Calculated properties

WVTa4 in Pmmm, superlattice with a 1 + 1 repeat by hybrid DFT (HSE06) → volume 16.9 Å³/atom
PbSnTh2S6 in P-1, superlattice with a 2 + 2 repeat by hybrid DFT (HSE06) → volume 25.4 Å³/atom
AgInSeS in Pm, 1 + 1 superlattice by DFT (PBEsol) → volume 25.7 Å³/atom
Cu6PtNi in I4mm, superlattice with a 1 + 1 repeat by DFT (r2SCAN) → volume 11.9 Å³/atom
MoCrAs4 in P-3m1, superlattice with a 2 + 2 repeat by DFT (PBEsol) → volume 17.7 Å³/atom
Cu3Cr in Pm-3m by DFT (PBEsol) (remark: not the ground state) → volume 12.2 Å³/atom
Zn2PtPdO4 in R-3m, superlattice with a 1 + 1 repeat by DFT (r2SCAN) → volume 11.5 Å³/atom
Cu3Ni3Sn2 in P-6m2, 1 + 1 superlattice by DFT (PBEsol) → volume 13.1 Å³/atom
β-MoB2 in R-3m by DFT (r2SCAN) → volume 9.1 Å³/atom [observed: MoB2 (P6/mmm): volume = 8.36 Å³/atom (diffraction)]
Bi2InAu2Ag in P-4m2 by DFT (PBEsol) → volume 24.7 Å³/atom
Mo2SiP in P2_1/c, superlattice with a 2 + 2 repeat by hybrid DFT (HSE06) → volume 14.4 Å³/atom
WRu2In in Fm-3m by PET-OMat-S (machine-learned potential) → volume 15.8 Å³/atom
V2Cr2GaSnC2 in P3m1, 1 + 1 superlattice by DFT (PBEsol) → volume 12.0 Å³/atom
AlNaTe2 in P-3m1 by vdW-DF2 → volume 29.6 Å³/atom
ZnSiPSb in Cc by hybrid DFT (HSE06) → volume 22.9 Å³/atom
YCoFeSiGe in Pmn21, 2 + 2 superlattice by PET-OMat-S (machine-learned potential) → volume 15.4 Å³/atom
IrRh2Ga3 in P4/mmm by PET-OMat-S (machine-learned potential) → volume 14.1 Å³/atom
ordered Ta0.5Nb0.5Al3 in P4/mmm, superlattice with a 1 + 1 repeat by PET-OMAD-S (machine-learned potential) → volume 15.6 Å³/atom
PbSiGe6C2 in Pmm2, superlattice with a 2 + 2 repeat by SevenNet-l3i5 (machine-learned potential) → volume 19.2 Å³/atom
CuCo2Ru3 in P3m1 by MACE-MPA-0 (machine-learned potential) → volume 12.8 Å³/atom
HfSiO4 in I4_1/amd by MACE-MPA-0 (machine-learned potential) → volume 11.0 Å³/atom [observed: volume = 10.73 Å³/atom (diffraction)]
BaSiGe in P2/m, superlattice with a 1 + 1 repeat by DFT (r2SCAN) → volume 26.8 Å³/atom
Zr2Ti2Ag in Cmme, 2 + 2 superlattice by DFT (r2SCAN) → volume 19.6 Å³/atom
SnHf3 in Pm-3n by HSEsol → volume 21.2 Å³/atom
ordered Cr2As0.5P0.5 in P4/mmm, superlattice with a 1 + 1 repeat by DFT (PBEsol) (remark: not the ground state) → volume 13.8 Å³/atom
Ga2AgS3Br in Cm by DFT (r2SCAN) → volume 23.9 Å³/atom
RuTa5 in C2/m by DFT (r2SCAN) → volume 17.2 Å³/atom
Zr2Mn2Co2SnPb in Pmn21, 2 + 2 superlattice by DFT (r2SCAN) (remark: doubtful: the cells may be in different spin or electronic states, so their differences needn't come from the stated change) → volume 16.9 Å³/atom
Mg4HgCdS2Te3Se in Cm, superlattice with a 1 + 1 repeat by DFT (PBEsol) → volume 28.8 Å³/atom
NbAs2 in C2/m by MACE-MPA-0 (machine-learned potential) → volume 18.1 Å³/atom [observed: volume = 18.01 Å³/atom (295 K, diffraction)]
OsRuAl4 in P21/c, 2 + 2 superlattice by DFT (r2SCAN) → volume 13.9 Å³/atom
WBO4 in I-4 by OFR2 → volume 15.5 Å³/atom